CaZn3O4 (Amm2) by SevenNet-l3i5 (machine-learned potential) (remark: without LO-TO splitting) → highest optical phonon frequency at Γ 557 cm^-1
rock-salt cesium chloride by PBE (remark: without LO-TO splitting) → highest optical phonon frequency at Γ 88 cm^-1; vs experimental value: CsCl (Pm-3m): highest zone-centre phonon = 101 cm⁻¹ (film, far-infrared transmission)